Calculations on As1 In4 P1 Sb2 [R3m] with PET-OMat-S (machine-learned potential) yield a volume of 32.2 Å³ per atom.

Calculations on LiCAF (LiCaAlF6) [P-31m] with vdW-DF yield a volume of 12.8 Å³ per atom. In the lab, LiCaAlF6 (P-31c) shows a volume of 11.63 Å³/atom (diffraction).

Calculations on Ge1 O6 Si1 Ti1 [P2] ([010] axis strained uniaxially by -2%) with rigid-ion Morse (force field) yield a volume of 16.6 Å³ per atom.

With PBEsol+D3(BJ), we obtain for ordered In0.75Ga0.25N [P3m1] (ε_biax = +1.5% in the (0001) plane) a volume of 14.5 Å³ per atom.

With LDA+U, we obtain for O2 Si1 Ti2 [I-4m2] a volume of 15.2 Å³ per atom.

With r2SCAN, we obtain for Al2 Mg1 [Cmcm] a volume of 17.8 Å³ per atom.

With PET-MAD-S 1.6 (machine-learned potential), we obtain for Mo5B2Si [I4/mcm] (at 5 GPa) a volume of 12.4 Å³ per atom. In experiments on Mo5B2Si (I4/mcm) at ambient pressure, the volume is 12.46 Å³/atom (diffraction).

Calculations on Co1 Si1 V1 [F-43m] (ε_biax = +3% in the (001) plane) with r2SCAN yield a volume of 13.5 Å³ per atom. Measurements on unstrained Co1 Si1 V1 (Pnma) find a volume of 12.23 Å³/atom (293 K, diffraction).

Calculations on zinc-blende silver bromide with PET-MAD-S 1.6 (machine-learned potential) yield a volume of 30.5 Å³ per atom. Experimentally, AgBr (Fm-3m) has a volume of 24.07 Å³/atom (diffraction).

With PBE, we obtain for B1 sodium fluoride ([110] axis strained uniaxially by +2%) a volume of 13.1 Å³ per atom. In the lab, unstrained NaF (Fm-3m) shows a volume of 12.49 Å³/atom (341 K, diffraction).

With PET-OMat-S (machine-learned potential), we obtain for Cu1 Pt1 [C2/m] (R-3m-ordered) a volume of 13.9 Å³ per atom.

With PBE, we obtain for Ge2SiN4 [I-42d] a volume of 11.1 Å³ per atom.